Q: What does PBE0 give for Ba4Zr3TiO12 (space group No. 123)?
A: The calculated E_g (direct) is 4.211 eV.

Q: What does PET-OMat-S (machine-learned potential) give for La2FeAlO6 (space group No. 123) (remark: without LO-TO splitting)?
A: The maximum zone-center phonon frequency (no LO-TO splitting) is 680 cm⁻¹.

Task: estimate the PET-OMat-S (machine-learned potential) result for HfNb5C5 (space group No. 8).
Answer: average volume per atom 12.6 A^3/atom

In experiments on unstrained TiN (Fm-3m), the volume is 9.49 Å³/atom (diffraction).
Q: What does GFN1-xTB (tight binding) give for TiN (titanium(III) nitride) (+1.5% uniaxial strain along [110])?
A: The average volume per atom is 9.2 A^3/atom.

Task: estimate the GGA-PBEsol result for K3As (tripotassium arsenide) (space group No. 225) (-1% biaxial strain in the (110) plane).
Answer: total energy per atom referenced to zero strain 0.805 meV atom⁻¹ and half-trace of the in-plane stress tensor (compression negative) -0.383 GPa

Task: estimate the GGA-PBEsol result for Ti10Ge5Si (space group No. 38) (+2% biaxial strain in the (100) plane).
Answer: average DOS within approximately ±0.4 eV of the Fermi level 0.727 states/eV per atom, total energy per atom referenced to zero strain 13.52 meV atom⁻¹ and half-trace of the in-plane stress tensor (compression negative) 6.884 GPa

Task: estimate the MACE-MPA-0 (machine-learned potential) result for Pb2ZrTiO6 (lead zirconate titanate 50/50) (space group No. 123) (remark: without LO-TO splitting).
Answer: maximum zone-center phonon frequency (no LO-TO splitting) 716 cm⁻¹

Q: What does HSE06@PBE give for a sheet of SnGeBi4Te8?
A: The calculated electronic band gap is 1.02 eV.

Q: What does GGA-PBE give for CdPbAs2 (space group No. 115)?
A: The C33 is 54.94 GPa, the C44 is 23.21 GPa, the Poisson's ratio from the Hill-averaged bulk and shear moduli is 0.326, the aggregate compressional wave velocity V_P is 3.211 km/s, the transverse sound velocity v_t of the polycrystalline aggregate is 1.631 km/s and the Debye temperature (elastic) is 172.9 K.

Task: estimate the GGA-PBEsol result for CrMoO6 (space group No. 99).
Answer: average volume per atom 13.4 A^3/atom

Task: estimate the GGA-PBEsol result for Fe2CoPtNi4 (space group No. 47).
Answer: longest Pt–X distance (X = first-shell neighbor) 2.583 Å

Task: estimate the non-SCC DFTB (tight binding) result for high quartz (silicon(IV) oxide) (+2.4% biaxial strain in the (10-10) plane, other dimensions held).
Answer: total energy per atom referenced to zero strain 15.48 meV atom⁻¹ and half-trace of the in-plane stress tensor (compression negative) 7.617 GPa